Task: estimate the SevenNet-l3i5 (machine-learned potential) result for Cd4HgSeTe4 (R3m, #160) (under biaxial strain of +1.5% in the (0001) plane).
Answer: volume 36 Å³ per atom

Task: estimate the r2SCAN result for HNa (P63/mmc, #194).
Answer: volume 14 Å³ per atom
Experiment gives HNa (Fm-3m) a volume of 14.53 Å³/atom (diffraction).

Task: estimate the r2SCAN result for Al2As2In3P3 (Imm2, #44) (under biaxial strain of -2% in the (001) plane).
Answer: volume 24 Å³ per atom

Task: estimate the r2SCAN+rVV10 result for I6Pb2Sn (R-3m, #166).
Answer: volume 42 Å³ per atom

Task: estimate the EAM (force field) result for omega-Mo (remark: doubtful: it relaxed to a cell whose proportions differ from the given one's by over 8%).
Answer: volume 17 Å³ per atom
Experiment gives Mo (Im-3m) a volume of 15.59 Å³/atom (diffraction).

Q: What does r2SCAN give for GeHf2O8Si (Cmm2, #35)?
A: The volume is 10 Å³ per atom.

Q: What does PBEsol give for In2Al4N3As3 (P3m1)?
A: The volume is 18 Å³ per atom.

Q: What does HSE06 give for Br4I2K2Te (I4/mmm, #139)?
A: The volume is 39 Å³ per atom.

Task: estimate the PBEsol result for ordered Zn0.75Cd0.25O2 (R-3, #148).
Answer: volume 10 Å³ per atom

Task: estimate the PBEsol result for BaO6PbW (P312, #149).
Answer: volume 16 Å³ per atom

Q: What does PET-OMat-S (machine-learned potential) give for Sr3Al2As3P (C2) (-1.2% uniaxial strain along [100])?
A: The volume is 27 Å³ per atom.

Task: estimate the r2SCAN result for zinc-blende SZn.
Answer: volume 20 Å³ per atom
Measurements on it find a volume of 20.51 Å³/atom (diffraction).

Task: estimate the AM05 result for Na2O4SiSr (I-42m, #121).
Answer: volume 13 Å³ per atom

Q: What does WC give for LaNa2S3ScSe (Pm, #6) (under biaxial strain of +2% in the (010) plane)?
A: The volume is 24 Å³ per atom.

Task: estimate the HSE06 result for AlB2P2As (Imm2) (-0.5% biaxial strain in the (100) plane).
Answer: volume 15 Å³ per atom

Task: estimate the optPBE-vdW result for stannite Cu2HgSe4Sn.
Answer: volume 26 Å³ per atom
Experiment gives Cu2HgSe4Sn (I-42m) a volume of 24.25 Å³/atom (diffraction).

Task: estimate the r2SCAN result for ZnNbF6 (P312) (at 15 GPa).
Answer: volume 11 Å³ per atom

Task: estimate the r2SCAN+SOC result for PbPdPt (C2/m, #12).
Answer: volume 18 Å³ per atom

Q: What does vdW-DF-cx give for Ca2CdPd2 (Immm, #71)?
A: The volume is 22 Å³ per atom.

Task: estimate the PBEsol result for Ba2CuPdSb2 (P-6m2, #187).
Answer: volume 29 Å³ per atom

Task: estimate the PBEsol result for wurtzite TeZn (P63mc, #186) (under biaxial strain of +1% in the (11-20) plane).
Answer: volume 28 Å³ per atom
Measurements on unstrained TeZn (P63mc) find a volume of 27.59 Å³/atom (diffraction).

Task: estimate the r2SCAN+D3(BJ) result for S2Se2SnTi (Pm, #6).
Answer: volume 23 Å³ per atom

Q: What does optB88-vdW give for ordered Ba0.25Sr0.75S (Cmmm, #65)?
A: The volume is 29 Å³ per atom.

Q: What does PBEsol give for FHOZn (Pmn21, #31)?
A: The volume is 9 Å³ per atom.
When FHOZn (Pnma) is measured, the volume is 9.38 Å³/atom (diffraction).

Q: What does r2SCAN+SOC give for Al5Cu (Pmmm, #47)?
A: The volume is 15 Å³ per atom.

Q: What does PBEsol give for Cd2Hg2MgSe5 (R3m, #160)?
A: The volume is 28 Å³ per atom.

Q: What does r2SCAN+rVV10 give for Cu3PbSn2 (R32, #155)?
A: The volume is 19 Å³ per atom.

Task: estimate the r2SCAN result for W (Im-3m) (+0.5% uniaxial strain along [111]).
Answer: volume 16 Å³ per atom
When unstrained W (Im-3m) is measured, the volume is 15.85 Å³/atom (diffraction).

Q: What does PBEsol give for C2GaSiV4 (P-6m2, #187)?
A: The volume is 11 Å³ per atom.

Q: What does PBEsol give for ordered AlP0.2Sb0.8 (I-4, #82) (under biaxial strain of +2.4% in the (001) plane)?
A: The volume is 28 Å³ per atom.

Task: estimate the GFN1-xTB (tight binding) result for SnSi3 (Cmcm) (-2% biaxial strain in the (001) plane).
Answer: volume 23 Å³ per atom

Task: estimate the PBEsol result for MoNb2O8 (P1, #1).
Answer: volume 14 Å³ per atom